crystal & symmetry & system & experimental value & method & remark & top optical phonon [cm-1] \\
\hline
hcp Os & - & - & - & PBEsol & without LO-TO splitting & 223 \\
zinc-blende ZnSe & F-43m & -2.4% uniaxial strain along [001] & unstrained ZnSe (zincblende, F-43m): highest zone-centre phonon 207 cm⁻¹ (Raman scattering) & PBEsol & without LO-TO splitting & 214 \\
In3P2N & No. 119 & - & - & PET-OMAD-S (machine-learned potential) & without LO-TO splitting & 414 \\
Al2Ti & No. 225 & - & - & PBEsol & without LO-TO splitting & 326 \\
NaN3 & No. 166 & +3% uniaxial strain along [11-20] & - & PBEsol & without LO-TO splitting & 2242 \\
AlB2-type ScB2 & - & at 10 GPa & - & PET-OMAD-S (machine-learned potential) & without LO-TO splitting & 824 \\
Rh2P & Fm-3m & - & - & PBEsol & without LO-TO splitting & 336 \\
SrGaSnH & P3m1 & - & - & PBEsol & without LO-TO splitting & 1191 \\
delafossite CuScO2 & No. 166 & - & - & PBEsol & without LO-TO splitting & 693 \\
RhGa & P213 & - & - & PET-OMAD-S (machine-learned potential) & without LO-TO splitting & 252 \\
omega-phase Ti & - & at 8 GPa & - & PET-OMat-S (machine-learned potential) & without LO-TO splitting & 231 \\
TaLuS2 & P-6m2 & - & - & PBEsol & without LO-TO splitting & 408 \\
rock-salt HfC & No. 225 & at 16 GPa & - & LDA & without LO-TO splitting & 510 \\
MoTi2N3 & I4/mmm & - & - & r²SCAN & without LO-TO splitting & 603 \\
Bi2Mg2Ca & No. 164 & - & - & PBEsol & without LO-TO splitting & 234 \\
HfNiGe & F-43m & - & - & r²SCAN & without LO-TO splitting & 248 \\
VGeSi & No. 107 & - & - & PBEsol & without LO-TO splitting & 335 \\
L12 Al3Sc & No. 221 & - & - & PBEsol & without LO-TO splitting & 339 \\
CsCl-type ZnAu & - & at 20 GPa & - & r²SCAN & without LO-TO splitting & 187 \\
PdHfSi & No. 216 & - & - & r²SCAN & without LO-TO splitting & 269 \\
Nb2TaHfC4 & No. 123 & - & - & r²SCAN & without LO-TO splitting & 642 \\
AlBP2 & P-4m2 & - & - & PBEsol & without LO-TO splitting & 666 \\
ordered Ga0.5Al0.5As & No. 156 & - & - & PBEsol & without LO-TO splitting & 354 \\
CuS & No. 194 & - & CuS (hexagonal covellite, P63/mmc): highest zone-centre phonon 471 cm⁻¹ (film, Raman spectroscopy) & PET-OMat-S (machine-learned potential) & without LO-TO splitting & 252 \\
LiSbTe2 & R-3m & - & - & PET-OMAD-S (machine-learned potential) & without LO-TO splitting & 239 \\
beta-Li3N & - & - & - & PET-OMAD-S (machine-learned potential) & without LO-TO splitting & 619 \\
WCaO4 & No. 141 & - & WCaO4 (I41/a): highest zone-centre phonon 911 cm⁻¹ (room-temperature Raman scattering) & PET-OMAD-S (machine-learned potential) & without LO-TO splitting & 956 \\
α-WB & I41/amd & - & - & PBEsol & without LO-TO splitting & 648 \\
zircon-type LuPO4 & I41/amd & - & highest zone-centre phonon 1067 cm⁻¹ (295 K, micro-Raman) & PET-OMAD-S (machine-learned potential) & without LO-TO splitting & 1015 \\
Al2RuLi & No. 225 & - & - & PET-OMAD-S (machine-learned potential) & without LO-TO splitting & 448 \\
rock-salt MgO & - & - & highest zone-centre phonon 396 cm⁻¹ (rocksalt, single crystal, 300 K, infrared spectroscopic ellipsometry) & PBEsol & without LO-TO splitting & 393 \\
antiperovskite MgCNi3 & - & -1% biaxial strain in the (001) plane & - & PET-MAD-S 1.6 (machine-learned potential) & without LO-TO splitting & 639 \\